Computed values

selenium (Se) (space group C2/c), +1% equibiaxial strain in (001)
functional: LC-ωPBE
calculated E<sub>g</sub>^dir: 6.781 eV
measured: unstrained Se (P3221): smallest direct gap 1.95 eV (at an unstated temperature)

PbFBr, ultrathin sheet
functional: HSE03
calculated E<sub>g</sub>^dir: 4.309 eV
directionally averaged hole effective mass (harmonic mean): 0.898 m_e